montroydite (HgO) | r2SCAN+rVV10 | volume: 17 Å^3/atom [experiment: volume 16.07 Å³/atom (diffraction)]
SnAs2O7 [C2] | r2SCANh | volume: 13 Å^3/atom
VI2 [P-3m1] | PBE+D3 | net magnetic moment μ: 0.0 μ_B/atom
α-ZrSi | DFT-r2SCAN | volume: 18 Å^3/atom [experiment: volume 17.41 Å³/atom (diffraction)]
Bi2OS2 [P4/nmm] | DFT-HSE06 | calculated Eg^dir: 1.31 eV [experiment: band gap 0.99 eV (tetragonal layered, CeOBiS2 type, powder, diffuse reflectance)]
Al2Mg15Ca2 [R-3m] | DFT-r2SCAN | volume: 24 Å^3/atom
AuLiS [Fddd] | evGW0 | calculated band gap: 2.6 eV
Sr4GeO6 [R-3c], compare: mixture | LDA against the same mixture | energy above the competing phase assemblage in the local-density approximation: 49 meV/atom